Computed values

PET-OMat-S (machine-learned potential) predicts that rhombohedral ZnCd3S3Se (R3m) has a volume per atom of 25.4 Å^3/atom.
MACE-MPA-0 (machine-learned potential) gives RhCo (Imma) a volume per atom of 12.9 Å^3/atom.
DFT (PBEsol) predicts that hexagonal Ni5Lu (P6/mmm) has a volume per atom of 12.7 Å^3/atom. Experimentally, Ni5Lu (P6/mmm) has a volume of 13.39 Å³/atom (diffraction).
DFT (PBEsol) gives monoclinic Ge2Sb2Te5 (Cm) (+2% biaxial strain in the (001) plane) a volume per atom of 30.7 Å^3/atom.